Nd2(HPO3)3·H2O (P21/c): calculated and measured properties

Volume: calculated: r2SCAN 11.86 Å³/atom | measured: 11.80 Å³/atom (diffraction)